First-principles data

## AgIn2F7 [R-3m], -0.75% uniaxial strain along [0001]
HSE results
computed smallest direct gap: 2.820 eV
energy relative to the unstrained cell: 0.369 meV/atom
uniaxial stress, positive in tension: -0.836 GPa

## C8H9BrN2O3 [P-1]
HSE06+D3 results
computed smallest direct gap: 4.414 eV

## ZrTe5 [Cmcm], -0.75% uniaxial strain along [001]
revPBE0 results
computed smallest direct gap: 0.534 eV
measured: unstrained ZrTe5 (Cmcm): optical gap = 0.07 eV (single crystal, sample B, sample-dependent absorption onset, optical conductivity)

## MgCd4SeTe4 [R3m]
HSE results
computed smallest direct gap: 1.357 eV

## BaPb2Te3 [P-3m1]
GW (G0W0@HSE06) results
computed smallest direct gap: 1.975 eV
median energy of the optical transitions: 3.593 eV

## Al4N3P [Cm], on the lattice of Ga4N3P
HSE results
computed smallest direct gap: 1.115 eV
median energy of the optical transitions: 7.449 eV

## AgAu3In4O8 [Imm2]
mBJ results
computed smallest direct gap: 0.736 eV

## rhombohedral BiAlO3 [R3c], -2.4% uniaxial strain along [11-20]
HSE results
computed smallest direct gap: 4.025 eV
hole mass (harmonic mean over directions): 1.400 m_e
energy relative to the unstrained cell: 4.182 meV/atom
uniaxial stress, positive in tension: -4.906 GPa

## LaScO3 [Imma]
TPSS results
computed smallest direct gap: 4.124 eV
measured: LaScO3 (Pnma): band gap = 6.0 eV (onset of optical conductivity)

## PbH3BrClF [Pnma], at 1 GPa
HSE06+D3(BJ) results
computed smallest direct gap: 4.051 eV
hole mass (harmonic mean over directions): 2.389 m_e

## C8H7SbTe2 [P2_1]
HSEsol results
computed smallest direct gap: 1.114 eV

## CrRuP [Pnma], +2.4% biaxial strain in the (001) plane
HSE results
computed smallest direct gap: 0.366 eV
largest spin moment on one atom: 3.391 μB

## wurtzite LiBr [P6_3mc]
GGA-PBEsol results
computed smallest direct gap: 4.822 eV
measured: LiBr (Fm-3m): band gap = 7.6 eV

## SnC2N2Se2 [P-1], at 3 GPa
GW (G0W0@r2SCAN) results
computed smallest direct gap: 3.272 eV

## BiSbS3 [C2/m], on the lattice of BiSbSe3
SCAN results
computed smallest direct gap: 1.048 eV

## Sr4Ca2SnGeSe8 [C2/m]
N12-SX results
computed smallest direct gap: 2.394 eV

## Fr8ZrSnTe8 [Amm2]
r2SCAN50 results
computed smallest direct gap: 4.370 eV

## Mg2Zn3S2Te3 [R3m], -1% uniaxial strain along [1-100]
r²SCAN results
computed smallest direct gap: 1.078 eV

## Au5YS4 [P-1]
HSE results
computed smallest direct gap: 1.500 eV

## Al2TeO6 [P-31m]
HSE results
computed smallest direct gap: 3.760 eV
hole mass (harmonic mean over directions): 0.978 m_e

## C20H17N3O3 [P1], at 2 GPa
DD-RSH-CAM results
computed smallest direct gap: 5.583 eV

## AlSiTe3 [C2/m]
PBE0 results
computed smallest direct gap: 2.463 eV

## BaSrPb2S4 [P2/m]
HSE results
computed smallest direct gap: 2.436 eV

## KLi2LaCl6 [R3]
HSE results
computed smallest direct gap: 6.715 eV

## Ga4Al3SbAs6 [R3m]
r2SCAN0 results
computed smallest direct gap: 1.538 eV

## In2S2Se [R-3m], on the lattice of Sb2S2Se
HSE03 results
computed smallest direct gap: 1.377 eV

## ZrSn2S3Se3 [Cm]
HSE06+D3(BJ) results
computed smallest direct gap: 1.355 eV

## Pb2Sn2MgCdS6 [C2]
r2SCAN0 results
computed smallest direct gap: 1.862 eV

## Ba2SrI6 [P-62m], -0.8% uniaxial strain along [11-20]
HSE results
computed smallest direct gap: 3.821 eV
energy relative to the unstrained cell: 0.183 meV/atom
uniaxial stress, positive in tension: -0.178 GPa

## AsCl3 [R-3], at 6 GPa
HSE06+D3 results
computed smallest direct gap: 4.429 eV

## KSeO2F [P2_1/m]
LDA results
computed smallest direct gap: 3.337 eV

## Cs2PbF6 [Fm-3m]
RS-DDH results
computed smallest direct gap: 8.466 eV